Calculations on scandium orthoaluminate (ScAlO3) in R-3c with AM05 yield a mean atomic volume of 9.5 A^3/atom. As measured, ScAlO3 (Pnma) has a volume of 9.30 Å³/atom (293 K, diffraction). Calculations on the (100) surface of In4GaAs5 in Imm2 (6.5 Å film) with DFT (PBEsol) (remark: doubtful: it includes the strain energy of another functional's geometry) yield a specific surface energy of 0.63 J/m2. Calculations on a two-dimensional crystal of MoSnHfS6 with DFT (PBEsol) yield a maximum phonon frequency at Γ (simulation cell) of 336.5 cm-1. With rev-vdW-DF2, we obtain for CdI2-type iron dibromide in P-3m1 a formation energy of -0.64 eV atom⁻¹. In the lab, it shows a formation enthalpy of -60.02 kcal/mol (298 K). With DFT (PBE), we obtain for the (010) surface of gallium orthotantalate (GaTaO4) in Pmc21 (15.0 Å film) a specific surface energy of 0.31 J/m2. Calculations on AlIn3P2As2 in P1 with RPBE yield a calculated band gap of 0.81 eV. Calculations on the Pb(In) defect in InRb3S3 in C2/m (1 in 4) with DFT (PBEsol) yield a unit-cell edge length a of 8.914 angstrom, a cell length b of 13.64 angstrom, a c lattice constant of 7.899 angstrom, a ⟨d⟩ from the doped site to its 4 NNs of 2.642 angstrom and an atomic volume change ΔΩ/Ω_0 of 1.889 %. Calculations on B2 ruthenium monoaluminide in Pm-3m with PET-MAD-S 1.6 (machine-learned potential) yield a formation energy of -0.71 eV atom⁻¹. Measurements on it find a formation enthalpy of -124.1 kJ/mol (powder, direct synthesis calorimetry). Calculations on N-phase sodium metaniobate with DFT (PBE) yield a unit-cell edge length a of 5.547 angstrom, a c lattice constant of 13.92 angstrom, a D_calc of 4.404 g/cm^3, a nearest-neighbor distance averaged over all atoms of 2.002 angstrom and a Na–neighbour distance averaged over the 6 closest atoms of 2.497 angstrom. Experiment gives it a = 5.481, c = 13.685 Å (12 K, neutron powder diffraction). Experiment gives NaNbO3 (orthorhombic, Pbcm) a density of 4.55 g/cm³. With MACE-MPA-0 (machine-learned potential), we obtain for B6P4SbAs in C222 a longitudinal sound velocity v_l (polycrystalline) of 7.884 km s⁻¹, a transverse sound velocity v_t of the polycrystalline aggregate of 4.194 km s⁻¹ and a Debye temperature from elastic wave velocities of 592.2 K. Calculations on the VZrP (100) surface in Pnma (9.8 Å film) with DFT (PBEsol) yield a nearest-neighbor distance averaged over all atoms of 2.477 angstrom, a slab thickness d between the centres of the outermost atoms of 9.500 angstrom and a smallest interatomic separation of 2.370 angstrom. Calculations on In4GaAs2Sb3 in Cm with SevenNet-0+D3(BJ) (machine-learned potential) yield a formation energy of -0.09 eV atom⁻¹. Calculations on the (001) surface of manganese monogermanide (MnGe) in P213 (4.7 Å film) with PET-OMat-S (machine-learned potential) (remark: doubtful) yield a specific surface energy of 1.12 J/m2. Calculations on the v(O) (q = 0) defect (next to 3 Mg and 1 Zn) in ordered Mg0.5Zn0.5O in C2/m (32-atom cell, from the pure elements) with DFT-LDA yield a formation energy E_f of 5.83 eV. With DFT (r2SCAN), we obtain for Sn4Pd3NiZr4 in P-43m a calculated band gap of 0.42 eV. With HSE06@PBE, we obtain for the ilmenite-type magnesium metastannate (0001) surface in R-3 (14.1 Å film) a VBM depth below vacuum of 7.44 eV. With DFT (PBE), we obtain for the ordered Ba0.5Ca0.5ZrO3 (100) surface in Imm2 (5.9 Å film) a nearest-neighbor distance averaged over all atoms of 2.087 angstrom, a slab thickness d between the centres of the outermost atoms of 4.705 angstrom and a smallest interatomic separation of 1.946 angstrom. With DFT (PBE), we obtain for AuCuSn2 in P-3m1 a density of states N(E) averaged over approximately E_F ± 0.2 eV of 0.340 states/eV per atom, a mean Fermi speed of 11.04 10⁵ m/s, a Voigt–Reuss–Hill shear modulus of 26.43 GPa, a Young's modulus E in the Hill approximation of 71.07 GPa, a C11 of 101.8 GPa and a C12 of 67.78 GPa. Calculations on the Sb(Te) defect (site 2 of 2) in ordered GaTe0.5Se0.5 in P3m1 (1 in 8) with PBE+D3(BJ) yield a unit-cell edge length a of 3.941 angstrom, a c lattice constant of 16.01 angstrom, a ⟨d⟩ from the doped site to its 3 NNs of 2.623 angstrom and an atomic volume change ΔΩ/Ω_0 of -1.146 %. Calculations on the v(Cl) (q = 0) defect in muriate of potash (KCl) in Immm (under -1% of biaxial strain in the (110) plane, 32-atom cell, Cl-rich) with DFT (PBEsol) yield a formation energy E_f of 4.48 eV. Calculations on SnNbS4 in P2/m with optB88-vdW yield an incompressibility of 38 GPa. With DFT (PBEsol), we obtain for the (010) surface of BeZnSTe in Cm (7.7 Å film) a calculated minimum direct band gap of 2.389 eV. Calculations on the Bi(Se) defect in wurtzite zinc monoselenide in P63mc (under +0.75% of biaxial strain in the (0001) plane, 1 in 18) with revPBE+D3(BJ) (remark: doubtful: the moment doesn't fit the electron count, so bands are partly filled on this k-mesh) yield a net magnetic moment of the simulation cell (spin only) of 0.777 μ_B and a largest single-site spin moment (m_max) of 0.141 μ_B. Calculations on the SnHfSr2O6 (100) surface in I4/m (5.8 Å film) with hybrid DFT (HSE06) yield an electron affinity χ of 2.05 eV. With DFT (PBE), we obtain for the Sb(Mn) (q = 0) defect in PtMnSb in F-43m (24-atom cell) an average outward relaxation of the first-neighbor shell around the defect of 0.043 angstrom and a maximum change in position of a host atom of 0.097 angstrom. With DFT (PBEsol), we obtain for the Hf(Nb) defect in Mo2Nb in P-3m1 (1 in 9) a unit-cell edge length a of 3.034 angstrom, a c lattice constant of 6.218 angstrom, a ⟨d⟩ from the doped site to its 12 NNs of 2.923 angstrom and an atomic volume change ΔΩ/Ω_0 of 0.645 %. Calculations on the chalcopyrite copper indium selenide (110) surface in I-42d (4.1 Å film) with DFT-LDA yield an electron affinity χ of 4.29 eV. In experiments on CuInSe2 (I-42d), the electron affinity is 4.58 eV. With PET-OMAD-S (machine-learned potential), we obtain for the B2 ZnCu (110) surface (14.7 Å film) a specific surface energy of 1.34 J/m2. Calculations on Si substituting for Al (site 2 of 3) in MoAl5 in P6322 (1 in 30) with DFT-LDA (remark: doubtful: it includes the strain energy of another functional's geometry) yield a substitutional energy of 0.50 eV. Calculations on the (010) surface of ZrTi2N3 in Immm (6.6 Å film) with DFT-LDA yield a density of states N(E) averaged over approximately E_F ± 0.2 eV of 0.374 states/eV per atom. Calculations on a neutral C vacancy (next to 2 Hf and 4 Ta) in HfTa4C5 in C2/m (30-atom cell, from the pure elements) with DFT (PBEsol) yield a formation energy E_f of 0.79 eV. With DFT (PBEsol), we obtain for the AlCuNi (110) surface in I4mm (12.3 Å film) a workfunction of 4.85 eV.